Computed values

At the HSE06 level, InNbO4 (space group Pnc2) (+2.4% biaxial strain in the (001) plane, other dimensions held) shows a theoretical bandgap of 4.60 eV. At the TASK level, NaAlSe2 (sodium aluminum selenide) (space group I-42d, tetragonal) shows a theoretical bandgap of 5.13 eV. According to HSE06, Cu2GaAl3 (space group P-4m2) has a theoretical bandgap of 0.00 eV. According to HISS, Mg2Hg2S3Se (space group R3m) (-3% biaxial strain in the (11-20) plane) has a theoretical bandgap of 1.45 eV. At the PBEsol level, Ti3C2Si (space group P63/mmc, hexagonal) shows a theoretical bandgap of 0.00 eV. In experiments on Ti3C2Si (P63/mmc), the band gap is 0 eV (a metal, no gap). According to optPBE-vdW, P2OS2 (space group Cmc21, orthorhombic) (same cell size and shape as As2OS2) has a theoretical bandgap of 0.80 eV. At the HSE06 level, GaAl2N3 (gallium aluminum nitride) (space group Imm2, orthorhombic) (P = 3 GPa) shows a theoretical bandgap of 4.55 eV. Experimentally, GaAl2N3 (alloy, P63mc) has a band gap of 4.87 eV (film, optical transmittance and reflectance). According to HSE06, Ba4Te3S (space group Pm-3m) has a theoretical bandgap of 2.45 eV. At the HSE06 level, intermetallic TaPd3 (space group I4/mmm, tetragonal) (same cell size and shape as TaNi3) shows a theoretical bandgap of 0.00 eV. According to HSE06, intermetallic MgCuZn2 (space group P4/mmm, tetragonal) has a theoretical bandgap of 0.00 eV. At the HSEsol level, CdZn7Se2Te6 (space group Pmm2, orthorhombic) (+0.8% (010) biaxial strain) shows a theoretical bandgap of 1.71 eV. According to HSE06, La4SnSe3 (lanthanum tin selenide) (space group I4/mmm, tetragonal) (-0.8% uniaxial strain parallel to [100]) has a theoretical bandgap of 0.00 eV. According to SCAN, La2CdCuSi2 (lanthanum cadmium copper silicide) (space group P-6m2, hexagonal) has a theoretical bandgap of 0.00 eV. At the LAK level, SrMg2Sb2 (space group P-3m1) shows a theoretical bandgap of 1.42 eV. According to r2SCAN, intermetallic Ir2MgAl (space group P4/mmm, tetragonal) has a theoretical bandgap of 0.00 eV. At the mTASK level, Rb4HI3 (space group Pm-3m, cubic) shows a theoretical bandgap of 6.44 eV. At the HISS level, Pb4MgSe2Te3 (space group R3m) shows a theoretical bandgap of 0.98 eV. At the GW (G0W0@r²SCAN) level, SrFe2S4 (strontium iron sulfide) (space group I4/m, tetragonal) shows a theoretical bandgap of 2.64 eV. At the LDA level, MgAg2GeS4 (space group P-42m, tetragonal) shows a theoretical bandgap of 0.38 eV. According to r²SCAN+D3(BJ), Au3Cu (space group Pm-3m) (-4.5% uniaxial strain along [111]) has a theoretical bandgap of 0.00 eV. In the lab, unstrained Au3Cu (ordered L1_2, Pm-3m) shows a band gap of 0 eV (metallic, no gap). According to rVV10, alpha-GeS has a theoretical bandgap of 1.33 eV. In experiments on it, the band gap is 1.65 eV (orthorhombic, direct). At the DD-r²SCANH level, K2MgGeCl6 (space group R-3, rhombohedral) shows a theoretical bandgap of 5.69 eV. At the HSE06 level, intermetallic Na2HgBi (space group Cmcm, orthorhombic) (same cell size and shape as Na2AuBi) shows a theoretical bandgap of 0.00 eV. At the optB88-vdW level, SnPt2S4Se2 (space group P3m1) (-3% uniaxial strain along [1-100]) shows a theoretical bandgap of 0.33 eV. At the evGW0@r²SCAN level, Na2Ga2O2SSe (space group Pm) (+1% biaxial strain in the (001) plane) shows a theoretical bandgap of 4.52 eV. According to MS2, InBr (indium bromide) (space group Cmcm, orthorhombic) has a theoretical bandgap of 1.28 eV. Experimentally, it has a band gap of 2.13 eV (an indirect exciton gap, at 2 K, by wavelength-modulated absorption, on a single crystal). According to r2SCAN, PbSiS4 (space group I-4, tetragonal) has a theoretical bandgap of 1.19 eV. According to HSE06, intermetallic Sr2RuGa (space group R3m, rhombohedral) (-0.75% (0001) biaxial strain) has a theoretical bandgap of 0.00 eV. At the PBEsol level, orthorhombic tridymite (SiO2) (space group C2221, orthorhombic) (-2% uniaxial strain parallel to [001]) shows a theoretical bandgap of 5.64 eV. In experiments on unstrained SiO2 (phase not stated), the band gap is 9.0 eV (300 K). At the r²SCAN+D3(BJ)-ATM level, AgAl (space group Cmcm) (on the lattice of AgSn) shows a theoretical bandgap of 0.00 eV. According to HSE06, Rb3LuCl6 (space group R-3) (remark: doubtful: two programs disagree under PBEsol) has a theoretical bandgap of 6.41 eV. According to HISS+SOC, intermetallic LaInAlSn (space group Pmmm, orthorhombic) has a theoretical bandgap of 0.00 eV.